Simulation summary

We ran DFT (LDA) on the W-Ir-Cu compound W2IrCu [Cmmm] (remark: doubtful) and found that its ⟨v_F⟩ is 4.497 10⁵ m/s.
When the Cr-Mn compound Cr2Mn [Cmcm] (-1.6% biaxial strain in the (010) plane) is calculated with MEAM (force field), the frequency of the lowest Γ-point optical mode (negative values denote imaginary frequencies) is 97.37 cm-1.
We ran DFT-PBEsol on Mg2Zr2Al [I4/mmm] and found that its mean density of states in a window of roughly ±0.2 eV centred on E_F is 0.603 states/eV per atom.
When antiperovskite Sr3PbO (+2% biaxial strain in the (110) plane) is calculated with DFT-HSE06, the atomic volume is 28.5 Å^3/atom. In the lab, unstrained Sr3PbO (Pm-3m) shows a volume of 27.32 Å³/atom (diffraction).
When PbSi4C5 [I-4] is calculated with DFT (LDA), the calculated band gap is 1.90 eV.
We ran MACE-MPA-0 (machine-learned potential) on Y2Au2Te (yttrium gold telluride) [P-6m2] and found that its atomic volume is 27.0 Å^3/atom.
We ran PET-OMAD-S (machine-learned potential) on ordered In0.8Al0.2Sb [R3m] and found that its B_0 is 42 GPa.
We ran DFT-r2SCAN on Y2ScInN4 (yttrium scandium indium nitride) [P4/mmm] (-0.5% biaxial strain in the (001) plane) and found that its ε_zz (z normal to the (001) plane) is 0.300 %.
When Hf2TiS6 (hafnium titanium sulfide) [P-3m1] (+1% biaxial strain in the (0001) plane) is calculated with PBEsol+DMFT, the largest long-lived d-shell local moment in the paramagnetic state is 0.000 μ_B and the max. instantaneous d moment is 1.415 μ_B.
When the La-V-Co-Ir compound LaV2CoIr [Cmcm] (on the lattice of LaTi2CoIr) is calculated with DFT-HSE06, the mean density of states in a window of roughly ±0.2 eV centred on E_F is 0.635 states/eV per atom.
When RbCaH2F [P4/mmm] (-0.8% uniaxial strain along [100]) is calculated with DFT (LDA), the atomic volume is 16.4 Å^3/atom.
When the Li-Ti-Pd-Al compound LiTiPdAl [F-43m] is calculated with WC, the electron effective mass is 2.10 mₑ.
We ran DFT-PBEsol on LiKSO4 [I-4] and found that its one-third of the trace of the high-frequency dielectric tensor is 2.116, its directionally averaged long-wavelength refractive index is 1.455 and its refractive index difference n_e − n_o is -0.004. Experiment gives LiKSO4 (II, P63) a size of the birefringence of 0.0006 (at 546.1 nm). Experiment gives LiKSO4 (P63) a refractive index of 1.4717 (at 589 nm, along c, 298 K).
We ran rev-vdW-DF2 on the Sc-Zr-Ir compound ScZrIr2 [Cmmm] and found that its mean density of states in a window of roughly ±0.2 eV centred on E_F is 0.547 states/eV per atom and its ⟨v_F⟩ is 5.266 10⁵ m/s.
We ran DFT-PBEsol on KTlSi (potassium thallium silicide) [P-6m2] and found that its atomic volume is 31.6 Å^3/atom.
We ran mTASK on HgAlSeBr [Cm] and found that its calculated band gap is 3.68 eV.
When the V-Zn-Cu compound VZn3Cu2 [P4/mmm] is calculated with DFT-PBEsol, the electron-phonon resistivity at 300 K is 10.9 μΩ cm.
When CaBi2O6 (calcium bismuth oxide) [P-31m] is calculated with DFT-r2SCAN, the atomic volume is 14.7 Å^3/atom.
When ZnSnPAs [R3m] is calculated with DFT (LDA), the E_form is -0.08 eV per atom.
When Ag2CuSbSe4 [I-42m] is calculated with DFT-HSE06, the E_form is -0.21 eV per atom.
When the Mg-Hf-Ni-Pd compound MgHfNiPd [Cmm2] is calculated with DFT-HSE06, the mean density of states in a window of roughly ±0.4 eV centred on E_F is 0.450 states/eV per atom and the ΔE_mix vs. P4/mmm MgHfPd2 and P4/mmm MgHfNi2 is 11.66 meV/atom.
We ran rev-vdW-DF2 on FePt2Ni [P4/mmm] (-0.75% uniaxial strain along [001]) and found that its mean density of states in a window of roughly ±0.2 eV centred on E_F is 0.954 states/eV per atom, its ⟨v_F⟩ is 3.042 10⁵ m/s, its near-E_F spin polarization is -56.67 %, its maximum atom-resolved spin moment is 3.088 μ_B, its E_strain is 0.422 meV/atom and its uniaxial stress (tension positive) is -1.270 GPa.
We ran DFT-HSE06 on alpha-SnS (-1.5% biaxial strain in the (001) plane) and found that its maximum distance from Sn to its first-shell neighbors is 2.635 Å and its ε_zz (z normal to the (001) plane) is 2.289 %.
When Pb2SnGeAs4 [I-4] is calculated with DFT-PBEsol (remark: doubtful: it relaxed to a cell whose proportions differ from the given one's by over 8%), the elastic stiffness coefficient c11 is 95.98 GPa, the elastic stiffness coefficient c12 is 55.32 GPa, the elastic stiffness coefficient c13 is 33.25 GPa, the elastic stiffness coefficient c33 is 25.29 GPa and the elastic stiffness coefficient c44 is 9.61 GPa.
When MgSc2HfO6 (magnesium scandium hafnium oxide) [R3] is calculated with DFT-PBEsol (remark: doubtful), the electron effective mass is 2.12 mₑ.
When ilmenite-type CaPbO3 is calculated with HISS+SOC, the calculated lowest direct band-gap energy E_dir is 4.072 eV and the direction-averaged hole mass m_h (harmonic mean) is 2.733 mₑ.
We ran DFT-PBEsol on Cd2Mg2SSe3 [P3m1] (remark: doubtful) and found that its one-third of the trace of the high-frequency dielectric tensor is 5.742, its lattice thermal conductivity at 300 K, averaged over x, y and z is 5.481 W m⁻¹ K⁻¹, its κ_ph(300 K) perpendicular to the c axis is 6.373 W m⁻¹ K⁻¹, its c-axis κ_lat at 300 K is 3.697 W m⁻¹ K⁻¹, its directionally averaged lattice thermal conductivity at 300 K without isotope scattering is 5.626 W m⁻¹ K⁻¹ and its directionally averaged long-wavelength refractive index is 2.396.
We ran BEEF-vdW on BaTi2O5 [Pmmn] and found that its calculated band gap is 3.11 eV. When BaTi2O5 (C2) is measured, the optical gap is 3.4 eV (roughly, at an unstated temperature, from the optical absorption edge, on a single crystal).
When HfZr2TiO8 (hafnium zirconium titanium oxide) [Pm] (+1% biaxial strain in the (001) plane) is calculated with DFT-PBEsol, the atomic volume is 19.8 Å^3/atom.
When Li3PSe4 [Pmn21] is calculated with DFT-PBEsol, the E_form is -0.75 eV per atom.
We ran DFT-r2SCAN on Sr2Ga3Al [P-6m2] (remark: doubtful) and found that its mean density of states in a window of roughly ±0.2 eV centred on E_F is 0.380 states/eV per atom.
When ordered In0.4Ga0.6N [I-4m2] (at 2 GPa) is calculated with DFT-HSE06, the calculated lowest direct band-gap energy E_dir is 1.613 eV. Measurements on In0.4Ga0.6N (alloy, P63mc) find a band gap of 2.05 eV (film, optical transmission).